Computed values

Calculations on CsLiCdO₂ in C2/m, No. 12 with DFT-PBEsol yield an atomic volume of 16.6 Å3/atom.

With PET-OMat-S (machine-learned potential), we obtain for Ag₂HgGeS₂Se₂ in Fmm2, No. 42 an atomic volume of 25.6 Å3/atom.

With rev-vdW-DF2, we obtain for MgTl₂SnS₄ in I-42m, No. 121 an atomic volume of 25.1 Å3/atom.

Calculations on C₃Si₇ in Imm2, No. 44 with GFN1-xTB (tight binding) yield an atomic volume of 15.4 Å3/atom.

With DFT (LDA), we obtain for AuSnSb₂ in Cmmm, No. 65 an atomic volume of 24.7 Å3/atom.

With vdW-DF, we obtain for Cs₂RbGaF₆ in R-3, No. 148 an atomic volume of 20.4 Å3/atom.

With PET-MAD-S 1.6 (machine-learned potential), we obtain for Li₂CdSiSe₂STe in Cm, No. 8 an atomic volume of 24.4 Å3/atom.

With DFT (LDA), we obtain for Co2Si in P63/mmc an atomic volume of 10.1 Å3/atom. Experimentally, Co2Si (Pnma) has a volume of 10.89 Å³/atom (diffraction).